DFT results

Task: estimate the r2SCAN result for Bi(SeO₃)Cl in Pnma, no. 62 (at 300 K).
Answer: a-axis lattice thermal conductivity 1.0 W/(m·K), κ_L,b 1.3 W/(m·K) and κ_L,c 0.74 W/(m·K)

Task: estimate the r2SCAN result for Ca₄Al₆O₁₂Te in I-43m, no. 217 (at 300 K).
Answer: lattice thermal conductivity (k_L) 2.4 W/(m·K), isotope-pure lattice thermal conductivity (LTC) 2.7 W/(m·K), κ_L at 100 nm grain size 2.1 W/(m·K), lattice thermal diffusivity 1.4 mm²/s, isochoric volumetric heat capacity 1.76 MJ/(m³ K) and heat-capacity-weighted anharmonic phonon linewidth as a percentage of frequency 3.0

Q: What does r2SCAN give for Cu₃AsS₄ in P-43m, no. 215 (at 300 K)?
A: The lattice thermal conductivity (k_L) is 5.0 W/(m·K), the isotope-pure lattice thermal conductivity (LTC) is 5.0 W/(m·K), the κ_L at 100 nm grain size is 3.1 W/(m·K), the lattice thermal diffusivity is 2.4 mm²/s, the isochoric volumetric heat capacity is 2.09 MJ/(m³ K) and the heat-capacity-weighted anharmonic phonon linewidth as a percentage of frequency is 2.9.
Experimentally, Cu3AsS4 (Pmn21) has a thermal conductivity of 3.02 W/(m K) (300 K).

Q: What does r2SCAN give for LaNbO4 in I41/a (at 300 K)?
A: The lattice thermal conductivity (k_L) is 3.1 W/(m·K), the isotope-pure lattice thermal conductivity (LTC) is 3.1 W/(m·K), the κ_L at 100 nm grain size is 2.6 W/(m·K), the lattice thermal diffusivity is 1.3 mm²/s, the isochoric volumetric heat capacity is 2.29 MJ/(m³ K) and the heat-capacity-weighted anharmonic phonon linewidth as a percentage of frequency is 3.3.

Task: estimate the r2SCAN result for LaB5O9 in P21/c (at 600 K).
Answer: lattice thermal conductivity (k_L) 2.4 W/(m·K), isotope-pure lattice thermal conductivity (LTC) 2.4 W/(m·K), κ_L at 100 nm grain size 2.1 W/(m·K), lattice thermal diffusivity 0.73 mm²/s, isochoric volumetric heat capacity 3.29 MJ/(m³ K) and heat-capacity-weighted anharmonic phonon linewidth as a percentage of frequency 2.3

Q: What does r2SCAN+rVV10 give for Ba₂MgBi₂ in Cmc2₁, no. 36 (at 600 K)?
A: The lattice thermal conductivity (k_L) is 0.74 W/(m·K), the isotope-pure lattice thermal conductivity (LTC) is 0.75 W/(m·K), the κ_L at 100 nm grain size is 0.61 W/(m·K), the lattice thermal diffusivity is 0.72 mm²/s, the isochoric volumetric heat capacity is 1.03 MJ/(m³ K) and the heat-capacity-weighted anharmonic phonon linewidth as a percentage of frequency is 3.8.

Q: What does r2SCAN+U give for double perovskite Sr₂CoTeO₆ (at 300 K)?
A: The lattice thermal conductivity (k_L) is 2.6 W/(m·K), the isotope-pure lattice thermal conductivity (LTC) is 2.6 W/(m·K), the κ_L at 100 nm grain size is 2.2 W/(m·K), the lattice thermal diffusivity is 1.0 mm²/s, the isochoric volumetric heat capacity is 2.63 MJ/(m³ K) and the heat-capacity-weighted anharmonic phonon linewidth as a percentage of frequency is 2.9.

Q: What does r2SCAN+U give for ZnMnAsO6 in P-31c (at 600 K) (remark: metallic, and in good metals electrons carry most of the heat; the lattice part leaves out scattering by electrons, so may be too high)?
A: The lattice thermal conductivity (k_L) is 2.8 W/(m·K), the isotope-pure lattice thermal conductivity (LTC) is 2.8 W/(m·K), the κ_L at 100 nm grain size is 2.4 W/(m·K), the lattice thermal diffusivity is 0.73 mm²/s, the isochoric volumetric heat capacity is 3.84 MJ/(m³ K) and the heat-capacity-weighted anharmonic phonon linewidth as a percentage of frequency is 5.0.

Task: estimate the r2SCAN result for LaB2O4Cl in P-1 (at 600 K).
Answer: lattice thermal conductivity (k_L) 2.6 W/(m·K), isotope-pure lattice thermal conductivity (LTC) 2.7 W/(m·K), κ_L at 100 nm grain size 2.5 W/(m·K), lattice thermal diffusivity 1.0 mm²/s, isochoric volumetric heat capacity 2.56 MJ/(m³ K) and heat-capacity-weighted anharmonic phonon linewidth as a percentage of frequency 5.4

Q: What does r2SCAN+rVV10 give for AgAl5Se8 in P-42m (at 600 K)?
A: The lattice thermal conductivity (k_L) is 1.3 W/(m·K), the isotope-pure lattice thermal conductivity (LTC) is 1.3 W/(m·K), the κ_L at 100 nm grain size is 1.1 W/(m·K), the lattice thermal diffusivity is 0.78 mm²/s, the isochoric volumetric heat capacity is 1.65 MJ/(m³ K) and the heat-capacity-weighted anharmonic phonon linewidth as a percentage of frequency is 3.9.

Task: estimate the r2SCAN result for Cu₂GaBS₄ in I-4, no. 82 (at 600 K).
Answer: lattice thermal conductivity (k_L) 3.2 W/(m·K), isotope-pure lattice thermal conductivity (LTC) 3.2 W/(m·K), κ_L at 100 nm grain size 2.0 W/(m·K), lattice thermal diffusivity 1.3 mm²/s, isochoric volumetric heat capacity 2.43 MJ/(m³ K) and heat-capacity-weighted anharmonic phonon linewidth as a percentage of frequency 4.4

Q: What does r2SCAN give for HgBeSe₂ in Pna2₁, no. 33 (at 300 K)?
A: The lattice thermal conductivity (k_L) is 1.3 W/(m·K), the isotope-pure lattice thermal conductivity (LTC) is 1.3 W/(m·K), the κ_L at 100 nm grain size is 0.78 W/(m·K), the lattice thermal diffusivity is 0.77 mm²/s, the isochoric volumetric heat capacity is 1.66 MJ/(m³ K) and the heat-capacity-weighted anharmonic phonon linewidth as a percentage of frequency is 2.8.

Q: What does r2SCAN give for brownmillerite-type dicalcium aluminate (at 300 K)?
A: The a-axis lattice thermal conductivity is 4.7 W/(m·K), the κ_L,b is 5.6 W/(m·K) and the κ_L,c is 6.3 W/(m·K).

Task: estimate the r2SCAN+U result for BiMnVO5 in P-1 (at 300 K).
Answer: a-axis lattice thermal conductivity 3.4 W/(m·K), κ_L,b 3.0 W/(m·K) and κ_L,c 3.5 W/(m·K)

Q: What does r2SCAN give for In₂Ti₂O₇ in C2/m, no. 12 (at 300 K)?
A: The lattice thermal conductivity (k_L) is 6.2 W/(m·K), the isotope-pure lattice thermal conductivity (LTC) is 6.2 W/(m·K), the κ_L at 100 nm grain size is 4.0 W/(m·K), the lattice thermal diffusivity is 2.7 mm²/s, the isochoric volumetric heat capacity is 2.30 MJ/(m³ K) and the heat-capacity-weighted anharmonic phonon linewidth as a percentage of frequency is 3.2.

Task: estimate the r2SCAN result for Mg₂VN₃ in Cmc2₁, no. 36 (at 300 K).
Answer: lattice thermal conductivity (k_L) 35 W/(m·K), isotope-pure lattice thermal conductivity (LTC) 36 W/(m·K), κ_L at 100 nm grain size 19 W/(m·K), lattice thermal diffusivity 14 mm²/s, isochoric volumetric heat capacity 2.40 MJ/(m³ K) and heat-capacity-weighted anharmonic phonon linewidth as a percentage of frequency 0.78

Task: estimate the r2SCAN+U result for MnSc₂TeO₈ in Cmmm, no. 65 (at 600 K).
Answer: a-axis lattice thermal conductivity 9.7 W/(m·K), κ_L,b 6.9 W/(m·K) and κ_L,c 13 W/(m·K)

Task: estimate the r2SCAN result for Sr₃SeO₆ in P2₁/c, no. 14 (at 300 K).
Answer: lattice thermal conductivity (k_L) 1.7 W/(m·K), isotope-pure lattice thermal conductivity (LTC) 1.7 W/(m·K), κ_L at 100 nm grain size 1.5 W/(m·K), lattice thermal diffusivity 0.72 mm²/s, isochoric volumetric heat capacity 2.37 MJ/(m³ K) and heat-capacity-weighted anharmonic phonon linewidth as a percentage of frequency 3.6

Q: What does r2SCAN+rVV10 give for indium(III) telluride in Imm2, no. 44 (at 300 K)?
A: The lattice thermal conductivity (k_L) is 1.8 W/(m·K), the isotope-pure lattice thermal conductivity (LTC) is 1.8 W/(m·K), the κ_L at 100 nm grain size is 1.4 W/(m·K), the lattice thermal diffusivity is 1.6 mm²/s, the isochoric volumetric heat capacity is 1.12 MJ/(m³ K) and the heat-capacity-weighted anharmonic phonon linewidth as a percentage of frequency is 1.9.
In experiments on In2Te3 (α, sphalerite, F-43m), the thermal conductivity is 1.12 W/(m K) (300 K, lattice part).

Q: What does r2SCAN+U give for CaNi₂F₆ in P-31m, no. 162 (at 300 K)?
A: The a-axis lattice thermal conductivity is 8.8 W/(m·K), the κ_L,b is 8.8 W/(m·K) and the κ_L,c is 5.8 W/(m·K).

Q: What does r2SCAN+U give for BiCoSeO6 in P-31c (at 300 K)?
A: The lattice thermal conductivity (k_L) is 7.7 W/(m·K), the isotope-pure lattice thermal conductivity (LTC) is 7.8 W/(m·K), the κ_L at 100 nm grain size is 5.9 W/(m·K), the lattice thermal diffusivity is 3.0 mm²/s, the isochoric volumetric heat capacity is 2.58 MJ/(m³ K) and the heat-capacity-weighted anharmonic phonon linewidth as a percentage of frequency is 0.95.

Q: What does r2SCAN+rVV10 give for Mo₂Te₃Se in P-6m2, no. 187 (at 600 K)?
A: The a-axis lattice thermal conductivity is 14 W/(m·K), the κ_L,b is 14 W/(m·K) and the κ_L,c is 0.65 W/(m·K).

Task: estimate the r2SCAN result for Li₃RhH₄ in Cmcm, no. 63 (at 300 K).
Answer: a-axis lattice thermal conductivity 3.0 W/(m·K), κ_L,b 3.8 W/(m·K) and κ_L,c 3.5 W/(m·K)

Q: What does r2SCAN give for Ag₂InAlO₄ in P-3m1, no. 164 (at 600 K)?
A: The a-axis lattice thermal conductivity is 6.5 W/(m·K), the κ_L,b is 6.5 W/(m·K) and the κ_L,c is 7.6 W/(m·K).